Formula; Space group; Case; Functional; Remark; Result; expt.
CsI; Fm-3m; +3% biaxial strain in the (001) plane, other dimensions held; DFT-PBEsol; -; calculated smallest direct gap 3.773 eV; unstrained CsI (Pm-3m): band gap = 6.37 eV
Mg2PbI6; R3m; -2.4% [0001] uniaxial strain, lateral dimensions fixed; PBE+D3(BJ); -; "hole mass (harmonic mean over directions) 1.071 m_e; energy relative to the unstrained cell 1.592 meV/atom; uniaxial stress, positive in tension -0.617 GPa"; -
Nb2Fe2O7; Ima2; -; PBE+U; -; "lattice constant a 7.259 Å; lattice constant b 11.06 Å; lattice constant c 7.614 Å"; -
TaSiC2; P63mc; -; DFT (r2SCAN); -; formation energy -0.01 eV per atom; -
MgIr3N; Pm-3m; -; PET-OMat-S (machine-learned potential); -; "longitudinal speed of sound in a polycrystal 4.771 km/s; transverse speed of sound in a polycrystal 2.311 km/s; elastic Debye temperature 322.2 K"; -
CuAgO; Cmme; -1% uniaxial strain parallel to [001]; DFT-PBE; -; "energy relative to the unstrained cell 0.059 meV/atom; uniaxial stress, positive in tension -0.126 GPa"; -
NbTaCrC3; Amm2; spin polarisation off; RPBE; doubtful: it includes the strain energy of another functional's geometry; energy relative to the ferromagnetic start 313.0 meV per Cr atom; -
MgZn2O3; I-4m2; -; HSE06@PBE; -; calculated band gap 3.24 eV; MgZn2O3 (alloy, P63mc): band gap = 3.99 eV (film, optical transmission)
AlGaIn2O6; R3; -; SevenNet-0+D3(BJ) (machine-learned potential); -; "shear modulus (Hill average) 71.60 GPa; Young's modulus (Hill average) 190.0 GPa; elastic constant C11 311.6 GPa; elastic constant C12 162.8 GPa; elastic constant C13 119.1 GPa; elastic constant C33 247.2 GPa"; -
ReSSe; -; free-standing 2D crystal, keeping the WSSe lattice; DFT-PBE; -; work function 4.56 eV; -
Pb2Si4C3Ge3; P3m1; -; PBE+SOC; -; density of states within about 0.4 eV of the Fermi level 0.118 states/eV per atom; -
Ti2SiC; P-6m2; -; DFT-PBEsol; -; "density of states within about 0.2 eV of the Fermi level 0.374 states/eV per atom; mean Fermi velocity 4.084 10⁵ m/s"; -
GaInPAs; Pmm2; biaxial ε_∥ = -0.75%, (001) plane; MACE-MPA-0+D3(BJ) (machine-learned potential); -; volume 24.2 Å³ per atom; -
TaRu; P4/mmm; at 3 GPa; DFT-PBEsol; -; "lattice constant a 3.017 Å; lattice constant c 3.359 Å; density 15.31 g/cm³; mean distance to the nearest neighbour 2.715 Å; mean distance from the Ta site to its 14 nearest neighbours 2.894 Å"; "TaRu (L1_0, P4/mmm) at ambient pressure: density = 14.83 g/cm³; TaRu (P4/mmm) at ambient pressure: a = 3.053, c = 3.389 Å (diffraction)"
Co4Ni3Cu; Pmmm; +3% uniaxial strain along [010]; WC; -; magnetic moment 1.06 μB per atom; -
Ge; -; -; GFN1-xTB (tight binding); -; bulk modulus 69 GPa; bulk modulus = 75 GPa (diamond, 300 K)
CoTi4Si; P4/mcc; -; DFT-PBE; -; formation energy -0.43 eV per atom; -
AlGaInP3; P3m1; -; DFT-PBEsol; without LO-TO splitting; highest zone-center phonon 430 cm⁻¹; -
delafossite RhCuO2; R-3m; +3.6% (0001) biaxial strain, out-of-plane dimension fixed; PET-OMAD-S (machine-learned potential); without LO-TO splitting; highest zone-center phonon 634 cm⁻¹; -
B20 MnSi; P213; -1.5% biaxial strain in the (001) plane, other dimensions held; DFT-PBEsol; -; magnetic moment 0.46 μB per atom; unstrained MnSi (P213): saturation moment per atom = 0.2 μB (magnetization measurement)
Ge3SiC2; P3m1; pressurized to 2 GPa; rVV10; -; density of states within about 0.2 eV of the Fermi level 0.309 states/eV per atom; -
MoWS2Te2; Pm; +0.8% uniaxial strain parallel to [010]; PBE+D3(BJ); -; "density of states within about 0.4 eV of the Fermi level 0.320 states/eV per atom; energy relative to the unstrained cell 0.537 meV/atom; uniaxial stress, positive in tension 0.979 GPa"; -
PbI2; -; free-standing 2D crystal, isotropic in-plane strain of -1%; TPSS; -; lowest optical phonon at the zone centre (negative if imaginary) 59.68 cm⁻¹; -
γ-GaSe; R3m; biaxial ε_∥ = +2%, (0001) plane; r2SCAN+D4; -; calculated smallest direct gap 0.742 eV; unstrained GaSe (R3m): band gap = 2.0 eV